| Crystal | Symmetry | Case | Functional | Remark | Result | observed |
|---|---|---|---|---|---|---|
| PdRuF6 | P-3 | - | DFT-PBEsol | - | energy of formation -1.44 eV/atom | - |
| Bi1 Cr2 Te6 | P-31m, #162 | AFM, alternating (0001) planes | DFT (LDA) | - | net moment 0.00 μB/atom | - |
| paramontroseite VO2 | - | -2.4% isotropic strain within the (010) plane | PBEsol+DMFT | - | largest lasting moment of a d shell in the paramagnet 0.687 μB; largest instantaneous moment of a d shell 1.585 μB; mass enhancement of the quasiparticles 2.062 | - |
| C14H20MnN2O10 | P-1, #2 | - | optB88-vdW | - | volume 8.7 Å³/atom | volume = 9.37 Å³/atom (295 K, diffraction) |
| B2 Ba1 O6 Sc1 | R-3, #148 | - | SevenNet-0 (machine-learned potential) | - | energy of formation -2.77 eV/atom | - |
| MnAu3Mg | P21/m | - | r²SCAN+rVV10 | - | density of states within about 0.2 eV of the Fermi level 0.349 states/eV per atom; spin polarisation near the Fermi level -18.30 %; largest spin moment on one atom 4.290 μB | - |
| In3B3N4P2 | Amm2 | on the lattice of In3B3N4As2 | DFT (LDA) | - | density of states within about 0.4 eV of the Fermi level 0.202 states/eV per atom | - |
| Ca2 H4 Pd1 | I4/mmm, #139 | - | DFT-HSE06 | doubtful: it includes the strain energy of another functional's geometry | energy of formation -0.63 eV/atom | - |
| Cl6 In1 Na2 Sc1 | R3, #146 | 100% unlike-species pairs, R3 ordering | MS1 | - | calculated band gap 3.09 eV | - |
| K2 Mg2 Rb2 Si1 Sn1 | Amm2, #38 | - | vdW-DF-cx | doubtful: it includes the strain energy of another functional's geometry | energy of formation -0.14 eV/atom | - |
| N1 O2 Sr1 Ta1 | Pmc21, #26 | ε_[010] = +2%, uniaxial | DFT-HSE06 | - | calculated band gap 2.40 eV | unstrained N1 O2 Sr1 Ta1 (perovskite, I4/mcm): optical gap = 2.2 eV (diffuse reflectance) |
| Cd1 Hg2 Mg1 S4 | Pmm2, #25 | at the lattice parameters of MgCdHg2Se4 | DFT-PBEsol | - | bulk modulus 30 GPa | - |
| C1 N3 Nb2 Ta2 | Cm, #8 | [100] axis strained by -3%, remaining dimensions unchanged | LAK | - | density of states within about 0.2 eV of the Fermi level 0.296 states/eV per atom | - |
| Al5 Fe1 Ti4 | P4/mmm, #123 | - | MACE-MPA-0 (machine-learned potential) | - | energy of formation -0.39 eV/atom | - |
| Al2 Co2 Ge1 | P-3m1, #164 | - | DFT-HSE06 | - | density of states within about 0.2 eV of the Fermi level 0.399 states/eV per atom | - |
| MnAg9Au2 | P4/mmm | on the lattice of MnPd9Au2 | revTPSS | - | density of states within about 0.4 eV of the Fermi level 0.322 states/eV per atom; spin polarisation near the Fermi level -31.00 %; largest spin moment on one atom 3.933 μB | - |
| Co1 Ge1 Pt1 Si1 | P4mm, #99 | - | DFT-PBEsol | - | volume 13.4 Å³/atom | - |
| Po1 Sc1 | P63/mmc, #194 | - | r²SCAN+SOC | - | density of states within about 0.2 eV of the Fermi level 0.928 states/eV per atom | - |
| Ag1 Ga1 Ti1 | P63/mmc, #194 | under biaxial strain of +1.5% in the (0001) plane, other dimensions fixed | SevenNet-0 (machine-learned potential) | - | energy relative to the unstrained cell 6.083 meV/atom; mean in-plane stress, positive in tension 3.664 GPa | - |
| SrCaPd8Sn4 | I422 | - | LDA (VWN) | - | density of states within about 0.4 eV of the Fermi level 0.422 states/eV per atom | - |
| O6 Pb1 Ru1 Sr2 | P4/mmm, #123 | - | DFT-PBEsol | - | density 6.975 g/cm³; mean distance to the nearest neighbour 2.159 Å; lattice constant a 4.084 Å; lattice constant c 8.271 Å; mean distance from the Pb site to its 6 nearest neighbours 2.098 Å | - |
| ZrNi2Sn | P63/mmc | - | DFT-r2SCAN | - | energy of formation -0.54 eV/atom | - |
| Bi1 I2 | C2/m, #12 | - | M06-SX | - | calculated smallest direct gap 1.485 eV | - |
| Mg1 Se1 Te3 Zn3 | P3m1, #156 | - | M06-SX | - | mean electron mass 0.16 m_e | - |
| Co2 Mn3 Ni2 Pt1 | Fmm2, #42 | -2.4% isotropic strain within the (001) plane | DFT-PBEsol | doubtful | net moment 0.00 μB/atom | - |
| monoclinic InTaO4 | - | - | LAK | - | calculated band gap 4.37 eV | - |
| C10H22MnN4O16P4 | P-1, #2 | at p = 5 GPa | mBJ | - | largest spin moment on one atom 4.580 μB | - |
| Co5 Ge6 Ni1 Zr1 | Cmm2, #35 | -2% isotropic strain within the (010) plane | DFT-PBEsol | doubtful: two programs disagree under PBEsol | energy relative to the unstrained cell 14.14 meV/atom | - |
| BaF2 | P63/mmc | - | r²SCAN+D3(BJ) | - | hole mass (harmonic mean over directions) 2.353 m_e; median energy of the optical transitions 13.64 eV | - |
| Be3 Hg2 S4 Se1 | I-4m2, #119 | - | DFT-r2SCAN | - | mean electron mass 0.21 m_e | - |
| Ba3SrAu2O | C2/m | -1% uniaxial strain along [010] | DFT-r2SCAN | - | volume 32.0 Å³/atom | - |
| HgZnO2 | R-3m | -2.4% biaxial strain in the (10-10) plane | DFT-HSE06 | doubtful: a label or description may not fit the structure that was computed | mean electron mass 0.40 m_e | - |